Computed values

As measured, TmIn3 (Pm-3m) has a band gap of 0 eV (metallic, no gap). When AuCu3-type TmIn<sub>3</sub> is calculated with HISS, the calculated energy gap is 0.0 eV.
When KMnAs in #129 (P = 4.5 GPa) is calculated with DFT-PBEsol, the net magnetic moment μ is 0.5 μB/atom.
When BaAg<sub>2</sub>GeSe<sub>3</sub>S in #8 (under biaxial strain of +0.75% in the (010) plane) is calculated with DFT-r2SCAN, the energy relative to the unstrained structure is 0.554 meV/atom and the mean in-plane normal stress in the tension-positive convention is 0.512 GPa.
We ran DFT-r2SCAN on CaB<sub>2</sub>S<sub>4</sub> in #87 and found that its lattice constant a is 7.137 Å, its unit-cell parameter c is 5.144 Å, its calculated density is 2.408 g/cc and its average distance from each atom to its closest neighbor is 2.061 Å.
We ran DFT-PBEsol on In3GaPAs3 in Cm and found that its volume per atom is 26 Å^3/atom.
When tetragonal PrAg2Ga2 in I4/mmm is calculated with DFT-PBEsol, the E<sub>form</sub> is -0.4 eV per atom.
When RaSiCl6 in R-3 is calculated with DFT-PBEsol, the effective mass of electrons is 0.62 m_e.
We ran MACE-MPA-0 (machine-learned potential) on SrMnPtAs2 in F222 and found that its volume per atom is 21 Å^3/atom.